Simulation summary

| Formula | Space group | System | experiment | Method | Remark | Result |
|---|---|---|---|---|---|---|
| ordered Ba<sub>0.75</sub>Sr<sub>0.25</sub>O | Pm-3m, #221 | +1.5% shear strain between [110] and [001] | - | ωB97X | - | computed band gap E<sub>g</sub> 8.4 eV |
| ScBi<sub>3</sub>Se<sub>4</sub>Cl<sub>4</sub> | Cm, #8 | - | - | DFT (LDA) | - | computed band gap E<sub>g</sub> 1.5 eV |
| Al<sub>6</sub>BAs<sub>7</sub> | R3m, #160 | - | - | TASK | - | m<sub>h</sub>* (harmonic average over directions) 0.260 mₑ |
| diamond cubic Si | Fd-3m, #227 | - | volume = 20.02 Å³/atom (diffraction) | rSCAN | - | volume per atom 20 Å^3/atom |
| Ca2SnSe2S | Imm2 | +1.5% biaxial strain in the (001) plane | - | DFT-r2SCAN | without LO-TO splitting | highest phonon wavenumber at q = 0 (without LO–TO splitting) 210 cm-1 |
| hcp Ru | - | +3% uniaxial strain along [11-20] | - | DFT-r2SCAN | - | minimum optical phonon frequency ω<sub>min</sub> at the Γ point (imaginary modes negative) 191.8 cm-1 |
| Mg2Co3In | Cmmm | on the lattice of Mg2Rh3In | - | PET-OMat-S (machine-learned potential) | - | minimum optical phonon frequency ω<sub>min</sub> at the Γ point (imaginary modes negative) 34.09 cm-1 |
| Co<sub>3</sub>PtN | Pm-3m, #221 | -1% biaxial strain in the (001) plane | - | DFT-HSE06 | - | DOS within ~0.2 eV of E<sub>F</sub> 0.226 states/eV per atom; spin polarisation of the electronic states near the Fermi level -61.04 %; highest spin magnetic moment among all atomic sites 2.263 μ_B; strain-induced change in total energy -17.69 meV/atom; mean in-plane normal stress in the tension-positive convention -1.917 GPa |
| RbSnInCl6 | P312 | - | - | PET-MAD-S 1.6 (machine-learned potential) | - | volume per atom 34 Å^3/atom |
| TiNbV<sub>4</sub> | F-43m, #216 | - | - | MACE-MPA-0 (machine-learned potential) | - | minimum optical phonon frequency ω<sub>min</sub> at the Γ point (imaginary modes negative) 142.3 cm-1 |
| Sc<sub>3</sub>HfZr<sub>2</sub>Ir<sub>6</sub> | C2/m, #12 | - | - | DFT-PBEsol | - | enthalpy of formation -0.9 eV/atom |
| Mo<sub>2</sub>N | Pnnm, #58 | - | Mo2N (I41/amd): volume = 11.76 Å³/atom (diffraction) | DFT-PBEsol | - | volume per atom 12 Å^3/atom |
| ordered Ba<sub>0.5</sub>Sr<sub>0.5</sub>TiN<sub>2</sub> | I-4, #82 | - | - | PET-OMat-S (machine-learned potential) | - | ΔH<sub>mix</sub> relative to BaTiN<sub>2</sub> (I-42d) and SrTiN<sub>2</sub> (I-42d) 13.01 meV/atom |
| VMo2Mn | F-43m | - | - | DFT-PBEsol | - | volume per atom 13 Å^3/atom |
| As<sub>2</sub>Se<sub>5</sub> | Fdd2, #43 | - | - | DFT-PBEsol | doubtful | electron band mass 1.15 mₑ |
| InAlO<sub>3</sub> | R3m, #160 | - | - | PET-OMat-S (machine-learned potential) | - | minimum optical phonon frequency ω<sub>min</sub> at the Γ point (imaginary modes negative) 178.0 cm-1; mean κ<sub>lat</sub> (T = 300 K) 22.75 W/m-K; basal-plane (⊥ c) lattice thermal conductivity at T = 300 K 24.36 W/m-K; phonon thermal conductivity along the c-axis at 300 K 19.52 W/m-K; isotropic average of the lattice thermal conductivity tensor at 300 K in the absence of isotopic disorder 22.79 W/m-K |